Within DFT (PBE), TaVSe5 (space group Pm) (external pressure of 4 GPa) is found to have a density of 6.450 g/cm³, a mean distance to the nearest neighbour of 2.422 Å, a shortest distance from V to its first shell of neighbours of 2.355 Å, a longest distance from V to its first shell of neighbours of 2.874 Å and a change in volume of -14.40 %.
Within DFT (PBE), MoRuN2 (space group Cmc2_1) ((001) biaxial strain, ε = +2%) is found to have a density of states within about 0.4 eV of the Fermi level of 0.662 states/eV per atom, an energy relative to the unstrained cell of 6.320 meV/atom and a mean in-plane stress, positive in tension of 3.977 GPa.
Experimentally, unstrained CdTe (cubic, F-43m) has a band gap of 1.45 eV. zinc-blende CdTe (space group F-43m) (+2% biaxial strain in the (111) plane) was studied in DFT (PBE), where its calculated smallest direct gap equals 0.436 eV.
pyrophanite (MnTiO3) (space group R-3) (+3.38% shear strain between [1-100] and [11-20]) was studied in DFT-LDA, where its calculated band gap equals 1.26 eV.
Co2PtNi2 (space group R3m) ((0001) biaxial strain, ε = +1.2%) was studied in DFT (PBEsol), where its lattice constant a equals 2.594 Å, its lattice constant c equals 30.41 Å, its density equals 12.10 g/cm³, its mean distance to the nearest neighbour equals 2.465 Å, its shortest distance from Pt to its first shell of neighbours equals 2.594 Å and its longest distance from Pt to its first shell of neighbours equals 2.650 Å.
In the lab, WN2 (hexagonal) shows a density of 7700 kg/m³, or 7.7 g/cm³. Within DFT (PBEsol), WN2 (space group P-6m2) is found to have a lattice constant a of 2.896 Å, a lattice constant c of 3.889 Å, a density of 12.45 g/cm³, a mean distance to the nearest neighbour of 1.634 Å, a shortest distance from N to its first shell of neighbours of 1.410 Å and a longest distance from N to its first shell of neighbours of 1.410 Å.
When CuAlCl4 (Pna21) is measured, the volume is 25.06 Å³/atom (293 K, diffraction). Within PET-OMat-S (machine-learned potential), CuAlCl4 (space group P-42c) is found to have a volume of 26.3 Å³ per atom.
Pb2ZrTiO6 (space group P4/mmm) was studied in DFT (PBEsol), where its formation energy equals -2.44 eV per atom.
Within DFT (PBE), MgZn5O6 (space group P31m) is found to have a volume of 12.3 Å³ per atom.
Within DFT-LDA, WVMo2Te8 (space group P3m1) (remark: doubtful: it includes the strain energy of another functional's geometry) is found to have a formation energy of -0.24 eV per atom.
Within r2SCAN meta-GGA, ScVNb2O8 (space group C222) is found to have a density of states within about 0.4 eV of the Fermi level of 0.218 states/eV per atom, a spin polarisation near the Fermi level of 85.11 % and a largest spin moment on one atom of 1.715 μB.
Al2In2PAs2Sb (space group Pmm2) was studied in PET-OMAD-S (machine-learned potential), where its volume equals 26.1 Å³ per atom.
An atomically thin sheet of In2Te3 (lattice fixed to that of Sb2Te3) was studied in DFT (PBE), where its calculated band gap equals 0.75 eV.
Measurements on LiNbO3 (R-3c) at ambient pressure find a volume of 10.29 Å³/atom (diffraction). paraelectric LiNbO3 (external pressure of 4.5 GPa) was studied in DFT (PBEsol), where its volume equals 10.3 Å³ per atom.
Within PET-OMat-S (machine-learned potential), SiSb (space group P6_3/mmc) is found to have a formation energy of 0.34 eV per atom.
Within HSE06@PBE, calcite-type AlBO3 (space group R-3c) is found to have a calculated smallest direct gap of 8.027 eV.
WReSSe3 (space group P3m1) (external pressure of 2 GPa) was studied in PBE+D3(BJ), where its lattice constant a equals 3.216 Å, its lattice constant c equals 12.30 Å, its density equals 9.632 g/cm³, its mean distance to the nearest neighbour equals 2.477 Å, its shortest distance from Se to its first shell of neighbours equals 2.523 Å and its longest distance from Se to its first shell of neighbours equals 2.560 Å.
As measured, unstrained CsPbF3 (Pm-3m) has a density of 6 g/cm³. Within DFT (PBE), cubic perovskite CsPbF3 ((001) biaxial strain, ε = +0.75%) is found to have a density of 5.539 g/cm³, a mean distance to the nearest neighbour of 2.659 Å, a shortest distance from Cs to its first shell of neighbours of 3.472 Å, a longest distance from Cs to its first shell of neighbours of 3.491 Å and a strain normal to the (001) plane of -0.338 %.
When PbS0.5Se0.5 (alloy, Fm-3m) is measured, the band gap is 0.33 eV (300 K). Pb2SSe (space group R-3m) was studied in optB88-vdW, where its calculated band gap equals 0.62 eV.
Within rev-vdW-DF2, MoWTe4 (space group C2/m) (under uniaxial strain of +2.4% in the [010] direction) is found to have an energy relative to the unstrained cell of 5.011 meV/atom and a uniaxial stress, positive in tension of 2.603 GPa.
IrPd2NiSi4 (space group Pm) was studied in PET-OMat-S (machine-learned potential), where its shear modulus (Hill average) equals 70.14 GPa and its Young's modulus (Hill average) equals 184.0 GPa.
GaInSb2 (space group P3m1) was studied in DFT (PBEsol), where its lowest optical phonon at the zone centre (negative if imaginary) equals 30.56 cm⁻¹.
Ta3WMo3 (space group R3m) was studied in EAM (force field), where its elastic constant C44 equals 93.86 GPa, its Poisson's ratio (Hill average) equals 0.314, its longitudinal speed of sound in a polycrystal equals 5.021 km/s, its transverse speed of sound in a polycrystal equals 2.615 km/s and its elastic Debye temperature equals 341.4 K.
Experimentally, unstrained AlSb (F-43m) has a highest zone-centre phonon of 319 cm⁻¹ (infrared reststrahlen reflectivity). Within DFT-LDA, zinc-blende AlSb ((001) biaxial strain, ε = +3%) (remark: without LO-TO splitting) is found to have a highest zone-center phonon frequency of 306 cm⁻¹.
Within DFT (PBEsol), anti-Ruddlesden-Popper Ca4Sb2O (space group I4/mmm) (remark: doubtful) is found to have a static dielectric constant of 28.4.
Experimentally, VP (P63/mmc) has a volume of 13.62 Å³/atom (diffraction). Within MACE-MPA-0 (machine-learned potential), NiAs-type VP is found to have a volume of 13.2 Å³ per atom.
As measured, LiCl (Fm-3m) has a formation enthalpy of -408.5 kJ/mol (compiled standard enthalpy). Within PBE+SOC, rock-salt LiCl (space group Fm-3m) is found to have a formation energy of -1.93 eV per atom.
Within DFT (PBE), Ag9In5 (space group P3m1) is found to have a density of states within about 0.4 eV of the Fermi level of 0.353 states/eV per atom.
Within PET-MAD-S 1.6 (machine-learned potential), La2BiSb3 (space group Aem2) ((001) biaxial strain, ε = -3%) is found to have a volume of 30.2 Å³ per atom.
InPO4 (space group P3_121) was studied in r2SCAN meta-GGA (remark: doubtful), where its hole mass (harmonic mean over directions) equals 3.514 m_e.
LaZn2 (space group P6/mmm) was studied in r2SCAN meta-GGA, where its lattice constant a equals 4.598 Å, its lattice constant c equals 3.738 Å, its density equals 6.542 g/cm³ and its mean distance to the nearest neighbour equals 2.852 Å.
ZrPtSi (space group P4_2/mmc) was studied in DFT-LDA (remark: doubtful: it includes the strain energy of another functional's geometry), where its energy relative to the F-43m order equals 447.1 meV/atom.